formula, symmetry, case, functional, remark, result, lab value
ordered Cd₀.₇₅Zn₀.₂₅O, Pmn2₁, at T = 300 K, r²SCAN, -, intragranular κ_lat along the a axis (grain size 100 nm) 4.4 W/m·K; lattice thermal conductivity along the b axis within a single 100 nm grain 3.9 W/m·K; grain-interior phonon thermal conductivity parallel to c at 100 nm grain size 5.8 W/m·K, -
ZnBe2S3, Fdd2, -, r²SCAN, -, refractive index for light polarized along the a axis 2.273; refractive index nb (E ∥ b) 2.271; refractive index for light polarized along the c axis 2.259, -
BaY₆Si₃B₆O₂₄F₂, P3m1, -, r²SCAN, -, mean atomic volume 11 Å³/atom, BaY6Si3B6O24F2 (P3): volume 10.99 Å³/atom (diffraction)
SrBiSbO₆, P-31c, -, r²SCAN, -, maximum phonon frequency 651 cm^-1; highest LO phonon frequency at Γ 649 cm^-1; ⟨ωph⟩ 345 cm^-1; ΘD from the first moment of the phonon DOS 662 K; width of the widest forbidden frequency range between phonon bands 91 cm^-1; ZPE 64.2 meV per atom, -
Cs₂NiO₂, I4/mmm, -, r2SCAN+U+rVV10, -, average vibrational frequency of the cesium atoms 64 cm^-1; average vibrational frequency of the nickel atoms 202 cm^-1; average vibrational frequency of the oxygen atoms 334 cm^-1, -
Mg₈B₅N₁₀I, Imma, at T = 300 K, r²SCAN, -, phonon frequency below which 50% of the heat is carried 80 cm^-1; phonon frequency below which 90% of the heat is carried 259 cm^-1, -
AgVTeO₆, P-31c, -, r²SCAN, -, V–O nearest-neighbor distance 1.89 angstrom; Te–O nearest-neighbor distance 1.93 angstrom; Ag–O nearest-neighbor distance 2.43 angstrom, -
strontium hexafluorophosphate, P-4m2, -, r2SCAN+rVV10, -, P–F nearest-neighbor distance 1.55 angstrom; Sr–F nearest-neighbor distance 2.62 angstrom, -
IrAl₃, P6₃/mmc, -, r²SCAN, -, coefficient of thermal expansion (CTE) in the a direction at 300 K 9.2 ×10⁻⁶ K⁻¹; linear thermal expansion coefficient αb at 300 K 9.2 ×10⁻⁶ K⁻¹; lattice thermal expansion coefficient (1/c)(dc/dT) at 300 K 7.2 ×10⁻⁶ K⁻¹, -
FrK₂Au₃Bi₂, R-3m, -, r2SCAN+rVV10, -, cV(298 K) 0.150 J/(g K), -
Sr₃Fe₂O₅, Immm, -, r2SCAN+U, -, "RMS atomic displacement (Sr, a axis, 298 K) 0.076 angstrom; rms displacement of Sr along the b axis at 298 K 0.079 angstrom; root mean square atomic displacement (Sr, ∥ c, 298 K) 0.073 angstrom; RMS atomic displacement (Fe, a axis, 298 K) 0.082 angstrom; rms displacement of Fe along the b axis at 298 K 0.063 angstrom; root mean square atomic displacement (Fe, ∥ c, 298 K) 0.067 angstrom", -
half-Heusler TbNiSb, F-43m, electrons, HSE06, -, thermoelectric power (TEP) at 900 K with doping of 1e+18 per cubic centimetre 31 μV/K; thermoelectric power (TEP) at 900 K with doping of 1e+19 per cubic centimetre -156 μV/K; thermoelectric power (TEP) at 900 K with doping of 1e+20 per cubic centimetre -299 μV/K; thermoelectric power (TEP) at 900 K with doping of 1e+21 per cubic centimetre -125 μV/K, -
Rb₂PdI₂Br₄, I4/mmm, valence-band holes, HSE06 + spin-orbit coupling, -, thermoelectric power (TEP) at 900 K with doping of 1e+18 per cubic centimetre -43 μV/K; thermoelectric power (TEP) at 900 K with doping of 1e+19 per cubic centimetre 496 μV/K; thermoelectric power (TEP) at 900 K with doping of 1e+20 per cubic centimetre 325 μV/K; thermoelectric power (TEP) at 900 K with doping of 1e+21 per cubic centimetre 148 μV/K, -
Ba2MgSi2O7, C2/c, at 300 K, r²SCAN, -, cubic force at classical thermal amplitudes (% of harmonic) 15; percent 4-phonon contribution to τ⁻¹ of heat-carrying phonons 5; coherence contribution to lattice thermal conductivity in percent 11, -
AuCu3-type YIn₃, -, -, r²SCAN, -, ρ(300 K) 13 μΩ cm, "resistivity 8 μΩ cm (single crystal, 295 K, four-wire resistance)"
double perovskite strontium zinc tungstate, P2₁/c, valence-band holes, HSE06 + spin-orbit coupling, -, thermoelectric power (TEP) at 300 K with doping of 1e+18 per cubic centimetre 648 μV/K; thermoelectric power (TEP) at 300 K with doping of 1e+19 per cubic centimetre 453 μV/K; thermoelectric power (TEP) at 300 K with doping of 1e+20 per cubic centimetre 277 μV/K; thermoelectric power (TEP) at 300 K with doping of 1e+21 per cubic centimetre 136 μV/K, -
CaMgNiF₆, P-31c, at T = 600 K, r2SCAN+U, -, "lattice thermal conductivity along the a axis 4.1 W/m·K; κL,b 4.1 W/m·K; κph ∥ c 2.9 W/m·K", -
ordered In₀.₇₅Al₀.₂₅Sb, I-42m, -, r2SCAN+rVV10 and r2SCAN, signs depend on the cell's orientation, d14 3.0 pC/N; d36 3.3 pC/N, -
niobium(IV) oxide, I4₁/a, at T = 600 K, r²SCAN, -, 50% thermal conductivity accumulation frequency at 100 nm grain size 92 cm^-1; 90% thermal conductivity accumulation frequency at 100 nm grain size 255 cm^-1, -
Ca₂AlF₈, C2/m, -, r²SCAN, -, mean onsite force constant of the calcium atoms 129 N/m; mean onsite force constant of the aluminum atoms 356 N/m; mean onsite force constant of the fluorine atoms 115 N/m, -
Mn₃ZnC, Pm-3m, -, r²SCAN, -, average vibrational frequency of the manganese atoms 199 cm^-1; average vibrational frequency of the zinc atoms 136 cm^-1; average vibrational frequency of the carbon atoms 609 cm^-1, -
Nd2S3, Pnma, -, r²SCAN, -, mean onsite force constant of the neodymium atoms 125 N/m; mean onsite force constant of the sulfur atoms 101 N/m, -
natrolite (Na₂Al₂Si₃O₁₀·2H₂O), -, -, r²SCAN, signs depend on the cell's orientation, linear EO (Pockels) coefficient r13 0.98 pm/V; linear EO (Pockels) coefficient r23 -0.92 pm/V; linear EO (Pockels) coefficient r51 0.74 pm/V; linear EO (Pockels) coefficient r42 -0.63 pm/V; linear EO (Pockels) coefficient r33 0.36 pm/V, -
Er2Cu(SO4)2(TeO3)2, P-1, -, r²SCAN, -, cV(298 K) 0.393 J/(g K), -
ZrTa₃C₄, Pm-3m, -, r²SCAN, -, Eliashberg coupling constant λ 0.84; proportion of the total e-ph coupling strength λ carried by the three lowest-lying branches 40 %; Tc 8.7 K; Tc (anisotropic) 9.2 K; McMillan superconducting critical temperature 10 K; Allen–Dynes Tc 11 K, -
hexagonal niobium diboride, -, -, r²SCAN, -, pressure coefficient dω/dp of the highest optical phonon 3.9 cm-1/GPa; −d ln ω_max/d ln V 1.43; minimum phonon Gruneisen parameter with a low-frequency cutoff of 50 cm-1 1.32; B0 295 GPa, -
Ba2Ca2Sb2O, I4/mmm, -, r2SCAN and r2SCAN+rVV10, -, static k value 20, -
Tm3Au3Sb4, I-43d, -, r²SCAN, -, root-mean-square displacement of Tm along one axis at 0 K 0.037 angstrom; root-mean-square displacement of Au along one axis at 0 K 0.035 angstrom; root-mean-square displacement of Sb along one axis at 0 K 0.036 angstrom, -
Sr3(BO3)As, P63/mmc, holes, r2SCAN + spin-orbit coupling, -, thermoelectric power (TEP) at 300 K with doping of 1e+18 per cubic centimetre 693 μV/K; thermoelectric power (TEP) at 300 K with doping of 1e+19 per cubic centimetre 494 μV/K; thermoelectric power (TEP) at 300 K with doping of 1e+20 per cubic centimetre 295 μV/K; thermoelectric power (TEP) at 300 K with doping of 1e+21 per cubic centimetre 94 μV/K, -
ordered Ga₀.₂₅Al₀.₇₅N, Pm, valence-band holes, HSE06 + spin-orbit coupling, -, thermoelectric power (TEP) at 300 K with doping of 1e+18 per cubic centimetre 633 μV/K; thermoelectric power (TEP) at 300 K with doping of 1e+19 per cubic centimetre 435 μV/K; thermoelectric power (TEP) at 300 K with doping of 1e+20 per cubic centimetre 245 μV/K; thermoelectric power (TEP) at 300 K with doping of 1e+21 per cubic centimetre 100 μV/K, -
Sr2AgAl3, Cm, -, r²SCAN, -, superconducting pairing gap 0.21 meV; relative spread of the superconducting gap 32 %; London magnetic penetration depth 69 nm; coherence length 280 nm; electronic specific heat coefficient γ including electron-phonon enhancement 15 mJ/(K² mol of formula units); density of states at the Fermi level for both spins 0.67 per eV per atom, -
ScZn₁₂, I4/mmm, -, r²SCAN, -, average vibrational frequency of the scandium atoms 164 cm^-1; average vibrational frequency of the zinc atoms 139 cm^-1, -